[GW (G₀W₀@PBE)] zincblende Si0.5Ge0.5 (F-43m), +2.4% equibiaxial strain in (110), other strain components zero: calculated band gap = 0.92 eV; vs expt.: Si0.5Ge0.5 (alloy, amorphous): optical gap = 1.45 eV (film, hydrogenated a-Si,Ge:H, about 50 at.% Ge, glow discharge, Tauc plot)
[LDA] SbFeO3 (R3m), +4.5% [1-100] uniaxial strain, lateral dimensions fixed: mean distance to the nearest neighbour = 1.945 Å, shortest distance from O to its first shell of neighbours = 1.902 Å, longest distance from O to its first shell of neighbours = 2.085 Å
[PW91] NiSe (Fm-3m), (001) in-plane biaxial strain of +1.5%: volume = 15.9 Å³/atom; vs expt.: unstrained NiSe (P63/mmc): volume = 15.51 Å³/atom (diffraction)
[PBE] MnCo (R-3m) (remark: doubtful): net moment = 0.34 μB/atom
[PBEsol] ordered Cd0.2Zn0.8Te (I-4m2), at 2 GPa: volume = 28.0 Å³/atom
[PBE] HfTi6C7 (R-3m), (0001) in-plane biaxial strain of -4.5%: density of states within about 0.4 eV of the Fermi level = 0.161 states/eV per atom, energy relative to the unstrained cell = 77.77 meV/atom, mean in-plane stress, positive in tension = -27.79 GPa
[PBEsol] LaZn3Si2 (P6/mmm): energy of formation = -0.22 eV/atom
[WC] B2PN, 2D sheet, under an in-plane biaxial strain of -3% (remark: without LO-TO splitting): top optical phonon = 1388 cm-1
[optB88-vdW] MoReS3Se (Pmm2): density of states within about 0.4 eV of the Fermi level = 0.443 states/eV per atom
[LDA] RuNiAl2 (Cmmm): density of states within about 0.2 eV of the Fermi level = 0.244 states/eV per atom
[PBEsol] Hf4VC5 (R-3m): energy of formation = -0.86 eV/atom
[r2SCAN] Ir2Pt2GeSi3 (Pm), uniaxial [100] strain of +2%: density of states within about 0.2 eV of the Fermi level = 0.148 states/eV per atom, energy relative to the unstrained cell = 6.026 meV/atom, uniaxial stress, positive in tension = 6.284 GPa